Computed values

Q: What does HSE06 hybrid DFT give for FeRh3Al2 (P4/mmm) (+3% uniaxial strain along [100], other dimensions held)?
A: The calculated electronic band gap is 0.00 eV.

Task: estimate the DFT-LDA result for RuTiGe (#189).
Answer: calculated electronic band gap 0.00 eV

Task: estimate the DFT-LDA result for MgBaS2 (#63).
Answer: calculated electronic band gap 1.99 eV

Task: estimate the r2SCAN meta-GGA result for Mo3Ge4Si2 (#21).
Answer: calculated electronic band gap 0.00 eV

Task: estimate the HSE06 hybrid DFT result for YNiC2 (Amm2).
Answer: calculated electronic band gap 0.00 eV

Task: estimate the TM result for La3MgN (#221).
Answer: calculated electronic band gap 0.00 eV

Q: What does HSE06 hybrid DFT give for BaNiCl6 (R-3m)?
A: The calculated electronic band gap is 1.39 eV.

Q: What does HSE06 hybrid DFT give for MoZnN2 (#186) (remark: doubtful)?
A: The calculated electronic band gap is 0.48 eV.

Task: estimate the HSE06 hybrid DFT result for Ga4NP2As (#115).
Answer: calculated electronic band gap 1.10 eV

Task: estimate the PBEsol+DMFT result for VNb2C2 (R-3m).
Answer: calculated electronic band gap 0.00 eV

Q: What does r2SCAN meta-GGA give for Ir4ZrMg3 (#229)?
A: The calculated electronic band gap is 0.00 eV.

Q: What does HSE06 hybrid DFT give for wurtzite GaN?
A: The calculated electronic band gap is 3.19 eV.
In the lab, it shows a band gap of 3.4 eV (hexagonal).

Task: estimate the PBEsol+DMFT result for NiPtF6 (R-3).
Answer: calculated electronic band gap 2.92 eV

Q: What does HSE06 hybrid DFT give for C7Ge4Si (#156)?
A: The calculated electronic band gap is 0.00 eV.

Task: estimate the r2SCAN+SOC result for Cs3RbAu2P2 (Pm).
Answer: calculated electronic band gap 0.88 eV

Task: estimate the AM05 result for Sc2S3 (#148).
Answer: calculated electronic band gap 1.33 eV
Experimentally, Sc2S3 (Fddd) has a band gap of 2.8 eV.

Task: estimate the DSH result for Hf2Sc2O7 (#12).
Answer: calculated electronic band gap 7.43 eV

Q: What does AM05 give for Sn2ZnBeP2As2 (#1)?
A: The calculated electronic band gap is 0.79 eV.

Q: What does HSE06 hybrid DFT give for Ca2Ge4AsP3 (Pm) (+2.25% shear strain between [010] and [001])?
A: The calculated electronic band gap is 0.00 eV.

Task: estimate the SCAN+rVV10 result for CaPdAlGe (R3m).
Answer: calculated electronic band gap 0.00 eV

Task: estimate the r2SCAN+rVV10 result for SnSb2Te4 (#166) (-1.5% uniaxial strain along [1-100]).
Answer: calculated electronic band gap 0.37 eV

Q: What does HSE06 hybrid DFT give for PtGe2 (#225) (on the lattice of PtSn2)?
A: The calculated electronic band gap is 0.00 eV.
Experimentally, unstrained PtGe2 (Pnnm) has a band gap of 0 eV (metallic, no gap).

Task: estimate the DFT (PBEsol) result for Ni2Y2Si (#71) (on the lattice of Sc2Ni2Si).
Answer: calculated electronic band gap 0.00 eV

Task: estimate the Hartree-Fock result for Ta2SrO6 (#12).
Answer: calculated electronic band gap 14.53 eV
Measurements on Ta2SrO6 (Pnma) find a band gap of 4.4 eV (powder, diffuse-reflection absorption spectroscopy).

Q: What does r2SCAN meta-GGA give for D019 Fe3Sn (P63/mmc) (-0.5% uniaxial strain along [1-100])?
A: The calculated electronic band gap is 0.00 eV.

Task: estimate the TASK result for In5N2As3 (Imm2).
Answer: calculated electronic band gap 0.00 eV

Q: What does HSE06 hybrid DFT give for Rb3CsCl8 (#8)?
A: The calculated electronic band gap is 3.34 eV.

Task: estimate the DFT-LDA result for anti-CdI2-type Ti2O (+4.5% shear strain between [11-20] and [1-100]).
Answer: calculated electronic band gap 0.00 eV

Task: estimate the sX-LDA result for ZnY2ScN (P4/mmm).
Answer: calculated electronic band gap 0.00 eV

Q: What does LAK give for CuScOS (#129)?
A: The calculated electronic band gap is 1.96 eV.

Task: estimate the PBEsol+U+SOC result for LuRhH6 (R-3m) (on the lattice of LaRhH6).
Answer: calculated electronic band gap 1.06 eV

Q: What does DFT-LDA give for Co2PdPt (#65)?
A: The calculated electronic band gap is 0.00 eV.